PBE+D3(BJ) run on orthorhombic copper germanium selenide [#44], (100) surface plane, thickness t = 6.1 Å finished: calculated bandgap = 0.0 eV; vs observed: bulk Cu2GeSe3 (Imm2): band gap = 0.8 eV (thermal gap)
HSE06@PBE run on cinnabar-type mercury(II) telluride finished: calculated bandgap = 1.2 eV; vs observed: HgTe (F-43m): band gap = 0.0 eV (300 K)
HSE06@PBE run on rock-salt caesium hydride [#225] finished: calculated bandgap = 3.2 eV; vs observed: band gap = 4.4 eV (at zero pressure)
HSE06@PBE run on GeSi2 [#12], (001) surface plane, 11.5 Å thick hydrogen-passivated film finished: calculated bandgap = 1.6 eV
r2SCAN+D3(BJ) run on In4AlSb5 [Cm] finished: calculated bandgap = 0.3 eV
rev-vdW-DF2 run on Zn3SO2 [Cmc21], (110) surface, 10.2 Å film finished: calculated bandgap = 1.7 eV
PBE+D3(BJ) run on Sn2S3Se [Pmc21] finished: calculated bandgap = 0.7 eV
HSE06@PBE run on ordered In0.5Ga0.5N [#156], (11-20) surface plane, thickness t = 10.1 Å finished: calculated bandgap = 1.7 eV; vs observed: In0.5Ga0.5N (alloy, wurtzite, P63mc): band gap = 1.75 eV (film, 295 K, optical absorption)
vdW-DF2 run on tantalum disulphide [#166], two-dimensional crystal, thickness of 5 layers finished: calculated bandgap = 0.0 eV
HSE06@PBE run on Al3In3Se4S2, two-dimensional crystal finished: calculated bandgap = 2.9 eV
HSE06 run on SiGe [Pnma], (100) surface, 13.1 Å film, hydrogen-capped finished: calculated bandgap = 1.2 eV; vs observed: Si0.5Ge0.5 (alloy, amorphous): optical gap = 1.45 eV (film, hydrogenated a-Si,Ge:H, about 50 at.% Ge, glow discharge, Tauc plot)
HSE06 run on Bi2SSe2 [#166] finished: calculated bandgap = 0.6 eV
PBEsol run on In2YScN4 [P3m1] finished: calculated bandgap = 1.1 eV
HSE06 run on PdSeS [P21/c], (010) surface, 11.5 Å film finished: calculated bandgap = 0.3 eV; vs observed: bulk PdSeS (alloy, Pbca): band gap = 0.65 eV
HSE03 run on defect chalcopyrite CdIn2Se4 [I-4] finished: calculated bandgap = 1.6 eV; vs observed: band gap = 1.3 eV (β, indirect, absorption edge)
SCAN run on YNbV5Sn6 [#35] finished: calculated bandgap = 0.0 eV
LDA (VWN) run on B2 VMn, (110) surface plane, thickness t = 9.9 Å (remark: doubtful) finished: calculated bandgap = 0.0 eV
LDA run on BaCaAl2Ga6 [#21] finished: calculated bandgap = 0.0 eV
PBE run on TiCoNiAl [P4mm], (110) surface, 6.3 Å film finished: calculated bandgap = 0.0 eV
vdW-DF2 run on strontium, (10-10)-oriented film, ~7 Å thick, outermost Sr replaced by La finished: calculated bandgap = 0.0 eV
r2SCAN run on MgCdZn2O4 [Amm2], (010) surface, 3.9 Å film finished: calculated bandgap = 0.0 eV
r2SCAN run on α-PbO2-type tin(IV) oxide finished: calculated bandgap = 1.6 eV; vs observed: SnO2 (Pbcn): band gap = 3.74 eV (film, optical transmission)
HSE06@PBE run on thallium hexachlorostannate [#225], (111) surface plane, thickness t = 11.9 Å finished: calculated bandgap = 3.8 eV
PBEsol run on titanium monosilicide [#225], (110) surface plane, thickness t = 10.7 Å finished: calculated bandgap = 0.0 eV; vs observed: bulk TiSi (Pnma): band gap = 0 eV (metallic, no gap)
optB86b-vdW run on Ta2NbP3, (10-10)-oriented film, thickness ≈ 10 Å, indexed as {11-20} in the underlying hexagonal cell finished: calculated bandgap = 0.0 eV
LDA run on ordered Hf0.25Ti0.75N [#65] finished: calculated bandgap = 0.0 eV
HSEsol run on ordered MoSe1.25S0.75, two-dimensional crystal finished: calculated bandgap = 2.1 eV
PBE run on alpha-copper indium selenide, (110) surface plane, thickness t = 4.1 Å finished: calculated bandgap = 1.5 eV; vs observed: bulk CuInSe2 (chalcopyrite, I-42d): band gap = 1.04 eV
PBE0@PBE run on ordered ZnTe0.5Se0.5 [#115] finished: calculated bandgap = 2.5 eV; vs observed: ZnTe0.5Se0.5 (alloy, F-43m): band gap = 2.12 eV
r2SCAN run on HfZr2TiO8 [Cmmm] finished: calculated bandgap = 3.0 eV
PBEsol0 run on Mg2ZnO3 [#71] finished: calculated bandgap = 5.1 eV
HSE06@PBE run on CsYCdSe3 [Cmcm] finished: calculated bandgap = 2.9 eV; vs observed: optical gap = 2.54 eV (for light along the 11.1 Å axis, at an unstated temperature, by optical absorption, on a single crystal)